First-principles data

Compound	Symmetry	System	Theory	Atomic volume [Å³/atom]	experiment
Al2Cd	I4/mmm	-	PET-OMAD-S (machine-learned potential)	18	-
CsCl-type LiAu	Pm-3m	-	DFT-PBEsol	14	-
AlB2-type MgB2	-	3 GPa	DFT-PBE	9	MgB2 (P6/mmm) at ambient pressure: volume = 9.68 Å³/atom (diffraction)
Si2CGe	Pmn21	-	DFT-PBE	15	-
NbMnFe4	#187	ε_biax = +2% in the (0001) plane	DFT-PBE	13	-
ordered AlAs0.5Sb0.5	#160	-	PET-OMat-S+D3(BJ) (machine-learned potential)	26	-
Ge2Sn2S3Se	Pm	at 6 GPa	DFT-PBE	21	-
ordered InP0.5As0.25Sb0.25	#160	-	LAK	30	-
ordered In0.25Ga0.75N	#8	ε_biax = +1.5% in the (100) plane	GFN1-xTB (tight binding)	14	-
YB3O6	#72	ε_biax = -1.2% in the (100) plane	PET-OMat-S (machine-learned potential)	10	-
FeTe	#194	-	DFT (r2SCAN)	20	volume = 17.67 Å³/atom (diffraction)
NbSi3C4	#156	-	DFT-PBEsol	11	-
CsCl-type CsAu	-	-	DFT-PBE	42	volume = 38.71 Å³/atom (diffraction)
GeSb2SeTe3	#160	-	DFT-PBEsol	28	-
Co3Pt2Ni3	P4mm	-	MACE-MPA-0 (machine-learned potential)	12	-
NbW	#65	6 GPa	DFT-PBEsol	16	-
BaMgFeH6	F-43m	-	PET-OMat-S+D3(BJ) (machine-learned potential)	10	-
SnSiSb2	R3m	-	r²SCAN+rVV10	35	-
CSi3O8	#12	-	DFT (LDA)	7	-
cubic Laves phase CaPt2	-	-	AM05	18	-
ordered Si0.125Ge0.875	#25	-	RPBE	24	-
B1 ScN	-	-	DFT-PBE	12	volume = 10.94 Å³/atom (diffraction)
Sc2BiO4I	#123	-	rev-vdW-DF2	19	-
Ge2Bi2Te5	#8	ε_biax = +1% in the (010) plane	DFT-PBE	34	-